barium indium oxide (BaIn4O7) in C2/c was studied in r2SCAN meta-GGA, where its formation energy equals -1.87 eV per atom.
yttrium magnesium cobalt boride (Y12MgCo35B24) in Cmmm was studied in r2SCAN meta-GGA, where its volume equals 10.9 Å³ per atom.
Within r2SCAN meta-GGA, intermetallic W2Re5Fe6 in R-3m is found to have a density of 15.86 g/cm³, an energy above competing phases of 111 meV/atom, a cohesive energy of 6.18 eV/atom and a states at Fermi level of 0.86 per eV per atom.
Sr3Po2Br2 in R-3m was studied in r²SCAN+rVV10, where its formation energy equals -2.01 eV per atom.
Within GGA-PBEsol, hafnium vanadium aluminum carbide (HfVAlC) in P6_3mc is found to have a bulk modulus of 160 GPa.
Within HSE06 hybrid DFT, VOF3 in Imm2 is found to have a calculated band gap of 4.81 eV.
Within r2SCAN meta-GGA, magnesium vanadium oxide (Mg3V9O16) in P-4m2 (remark: the magnetic order is undecided) is found to have a largest atomic moment of 1.64 μB, a magnetisation of 0.04 T and a lead of parallel spins over the best other order of -41 meV per magnetic atom.
NaLiGeWN4 in I-4 was studied in r2SCAN meta-GGA, where its shear modulus equals 47 GPa and its Young's modulus equals 124 GPa.
Ga on Ge's site in Sc2Ge3Br12 in Pm was studied in r²SCAN+rVV10, against HSE06's band edges, where its defect's donor level, below the conduction-band bottom equals 1.48 eV, its defect's acceptor level, above the valence-band top equals 1.72 eV and its defect's deepest level, from the nearer band edge equals 1.48 eV.
intermetallic Nb4CoGa in Cmmm was studied in r2SCAN meta-GGA, where its volume equals 16.1 Å³ per atom.
Li3Sb(OH)6Cl2 in P321 was studied in HSE06 hybrid DFT, where its calculated band gap equals 5.85 eV.
The point defect V_O^× in geikielite (MgTiO3) in R-3 (O-rich limit) was studied in r2SCAN meta-GGA, where its formation energy equals 6.41 eV.
The (001) surface plane of indium aluminum telluride (InAlTe2) in C2/c was studied in r²SCAN+rVV10, where its ionization energy equals 4.96 eV.
The (10-1) surface plane of La2AcWO6Cl3 in P2_1/m was studied in r²SCAN+rVV10, where its ionization energy equals 6.86 eV.
NaTa12Nb4W5Te2 in P4/mmm was studied in r2SCAN meta-GGA, where its bulk modulus equals 144 GPa.
In experiments on MnBr2 (P-3m1), the density is 4.385 g/cm³ (CdI2 type, 298 K, pycnometry in toluene) and the cohesive energy is 209.4 kcal/mol (CdI2 type). Within r²SCAN+rVV10, manganese bromide (MnBr2) in P-3m1 is found to have a density of 4.48 g/cm³ and a cohesive energy of 3.35 eV/atom.
Within r2SCAN meta-GGA, rhenium boride (Re2B3) in R-3m is found to have a density of 13.95 g/cm³, an energy above competing phases of 148 meV/atom, a cohesive energy of 7.01 eV/atom and a states at Fermi level of 0.38 per eV per atom.
As measured, Ba2ZnS3 (Pnma) has a band gap of 3.18 eV (powder, optical absorption spectrum). barium zinc sulfide (Ba2ZnS3) in Pnma was studied in HSE06 hybrid DFT, where its calculated band gap equals 3.03 eV.
thallium lanthanum molybdenum oxide (TlLaMo2O8) in I-4 was studied in HSE06 hybrid DFT, where its magnetic moment equals 0.00 μB per atom.
Within r²SCAN+U+rVV10, MgV3O6 in P1 is found to have a formation energy of -2.56 eV per atom.
strontium tin iodide (Sr3SnI2) in C2/m was studied in r²SCAN+rVV10, where its bulk modulus equals 21 GPa.
Measurements on CoO (Fm-3m) find an ordered moment of 3.864 μB (for Co, 100 K, neutron powder diffraction). Within r2SCAN meta-GGA, cubic CoO in Fm-3m is found to have a largest atomic moment of 2.51 μB and a magnetisation of 0.00 T.
Experimentally, Ca3Al2P4 (C2/c) has a density of 2.474 g/cm³ (monoclinic, 200 K, calculated from X-ray cell). Within r2SCAN meta-GGA, calcium aluminum phosphide (Ca3Al2P4) in C2/c is found to have a density of 2.47 g/cm³, an energy above competing phases of -35 meV/atom and a cohesive energy of 4.19 eV/atom.
Within r²SCAN+rVV10, titanium tin tungsten oxide (TiSnWO7) in P2_1/c is found to have a formation energy of -2.48 eV per atom.
Within r2SCAN meta-GGA, titanium vanadium carbide (Ti2VC3) in Immm is found to have a volume of 9.7 Å³ per atom.
Rb4AsCl3 in P2_1 was studied in r²SCAN+rVV10, where its volume equals 34.6 Å³ per atom.
The (0001) surface plane of intermetallic TiRh11 in P-3m1 was studied in RPBE, where its adsorption energy of N by RPBE equals -0.12 eV, its adsorption energy of O by RPBE equals 0.60 eV and its adsorption energy of N less that of O by RPBE equals -0.71 eV.
Within HSE06 hybrid DFT, copper zinc aluminum oxide (CuZn2Al3O8) in R-3m is found to have a calculated band gap of 2.77 eV.
As measured, Zn3In2O6 (lamellar, wurtzite-type ZnO slabs interspersed with InO3 lamella, R-3m) has a band gap of 2.6 eV. Within HSE06 hybrid DFT, zinc indium oxide (Zn3In2O6) in R3m is found to have a calculated least direct gap of 2.23 eV and a calculated band gap with spin-orbit coupling of 2.22 eV.
The (001) surface plane of indium gallium sulfide (InGa2S4) in P1 was studied in r²SCAN+rVV10 (remark: may be polar), where its surface energy equals 0.57 J/m².
Within r2SCAN meta-GGA, strontium iridium germanide (SrIr3Ge3) in I4/mmm is found to have a volume of 19.7 Å³ per atom.
MgO in Fm-3m was studied in G0W0 from r²SCAN, where its calculated excess of the least direct gap over the band gap by G0W0, before the exciton equals 0.00 eV.